According to LDA, K2LaBiS4 (space group P2/m) has an average volume per atom of 27 Å³/atom.

According to r²SCAN, WRh (space group Pmma) (+2.4% biaxial strain in the (010) plane) has an average volume per atom of 15 Å³/atom.

At the r²SCAN level, strontium magnesium selenide (SrMgSe2) (space group R-3m) ((0001)-plane biaxial strain: +0.5%) shows an average volume per atom of 26 Å³/atom.

At the PET-OMAD-S+D3(BJ) (machine-learned potential) level, scandium gallium aluminum nitride (Sc2GaAlN4) (space group P4/mmm) (pressurized to 3 GPa) shows an average volume per atom of 10 Å³/atom.

At the SCAN0 level, AlGaAsSb (space group Pmc2_1) shows an average volume per atom of 25 Å³/atom.

According to PBEsol, lanthanum scandium sulfide (LaScS2) (space group P4/mmm) has an average volume per atom of 21 Å³/atom.

At the r²SCAN+rVV10 level, PtSnS3Te (space group P3m1) shows an average volume per atom of 23 Å³/atom.

According to MS0, TiGeSi (space group Cmmm) has an average volume per atom of 15 Å³/atom.

According to AM05, BaMg2ZnGa intermetallic (space group I4mm) has an average volume per atom of 25 Å³/atom.

According to PBEsol, Ga2In2AsSb3 (space group Pmm2) ((100)-plane biaxial strain: +2%) has an average volume per atom of 31 Å³/atom.

At the r²SCAN+rVV10 level, Zn3MgGe4As8 (space group P1) shows an average volume per atom of 23 Å³/atom.

According to PBEsol, cubic perovskite MoBaO3 ((001)-plane biaxial strain: +2.4%) has an average volume per atom of 13 Å³/atom.

According to r²SCAN, Pd5Hg (space group Cmmm) has an average volume per atom of 16 Å³/atom.

According to r²SCAN, barium palladium phosphide (Ba4PdP) (space group P2/m) has an average volume per atom of 49 Å³/atom.

According to HSE12s, NbIn3 (space group Fmmm) has an average volume per atom of 21 Å³/atom.

According to PBE0, Ga3In4P3As4 (space group R3m) has an average volume per atom of 25 Å³/atom.

According to HSE06, Sr2Ga2Al intermetallic (space group Immm) has an average volume per atom of 28 Å³/atom.

According to r²SCAN, zirconium tin sulfide (ZrSn3S8) (space group R-3m) has an average volume per atom of 24 Å³/atom.

According to SG4, InGa5ScSb7 (space group R3m) has an average volume per atom of 30 Å³/atom.

According to vdW-DF, CaPdAuZn intermetallic (space group R3m) has an average volume per atom of 22 Å³/atom.

According to PET-OMAD-S (machine-learned potential), MgTiCu2 intermetallic (space group Fm-3m) has an average volume per atom of 14 Å³/atom.

According to r²SCAN, NbCoRuSi2 (space group I-4m2) has an average volume per atom of 14 Å³/atom.

At the MS-B86bl level, Al2InNSb2 (space group Cm) shows an average volume per atom of 23 Å³/atom.

At the HSE06 level, titanium chromium nitride (TiCrN) (space group P4/nmm) shows an average volume per atom of 10 Å³/atom.

According to MACE-MPA-0+D3(BJ) (machine-learned potential), barium zirconate (space group R-3c) has an average volume per atom of 15 Å³/atom. When BaZrO3 (Pm-3m) is measured, the volume is 14.73 Å³/atom (diffraction).

According to LDA, GaBPSb (space group I212121) has an average volume per atom of 18 Å³/atom.

According to TM, zirconium titanium carbide (Zr3TiC) (space group Pm-3m) has an average volume per atom of 19 Å³/atom.

According to MS-B86bl, SrAu2Al3 intermetallic (space group P6/mmm) has an average volume per atom of 20 Å³/atom.

According to r²SCAN-L, C40 tantalum digermanide has an average volume per atom of 16 Å³/atom. When it is measured, the volume is 15.79 Å³/atom (diffraction).

According to PET-OMat-S (machine-learned potential), B11 AuTi has an average volume per atom of 17 Å³/atom. Measurements on AuTi (Pm-3m) find a volume of 17.23 Å³/atom (diffraction).

According to LDA, MgHfIrTl intermetallic (space group F-43m) has an average volume per atom of 17 Å³/atom.

At the HSE12 level, titanium aluminum silicide (TiAlSi) (space group Cmcm) shows an average volume per atom of 15 Å³/atom.